DFT results

Pr2CN2O2 (P-3m1), -0.75% uniaxial strain along [11-20] / PBEsol / net moment: 0.57 μB/atom
monoclinic KCrO2 (C2/m) / RPBE / net moment: 0.00 μB/atom
tetragonal Co12ZnAl3 (P4/mmm) / PBE / net moment: 1.01 μB/atom
L10 NiFe (P4/mmm), +1.5% [100] uniaxial strain, lateral dimensions fixed / optB88-vdW / net moment: 1.62 μB/atom; vs expt.: unstrained Fe0.5Ni0.5 (alloy, Fm-3m): saturation moment per atom = 1.56 μB (single crystal, 300 K, disordered, volume magnetization)
orthorhombic NaMn2Ga3O8 (Pmna) / PBE+U / net moment: 0.00 μB/atom
orthorhombic FeIr2Sn3 (Cmmm), lattice fixed to that of FeCo2Sn3 / AM05 / net moment: 0.23 μB/atom
hcp Ni (P63/mmc) / r2SCAN / net moment: 0.67 μB/atom; vs expt.: Ni (Fm-3m): saturation moment per atom = 0.6043 μB
VO (I4/mmm), at 4 GPa / PBE+U / net moment: 0.00 μB/atom
trigonal VSnSe2S2 (P3m1) / LDA / net moment: 0.17 μB/atom
sigma-Ni2P2O7 / PBE (remark: not the ground state) / net moment: 0.36 μB/atom
cubic ZnMn2Te4 (Fd-3m) / SCAN / net moment: 1.14 μB/atom
trigonal Gd2O3 (P-3m1), lattice fixed to that of La2O3 / B3LYP / net moment: 2.80 μB/atom
tetragonal MnFe2Ga (I4/mmm), +0.75% biaxial strain parallel to (001) / PBEsol / net moment: 0.00 μB/atom
CdCrNiO4 (Cmcm) / PBE+U / net moment: 0.00 μB/atom
rhombohedral Li2CdMn3O8 (R-3m) / PBE / net moment: 0.64 μB/atom
tetragonal Hf2Ru3N5 (I4/mmm) / PBEsol / net moment: 0.16 μB/atom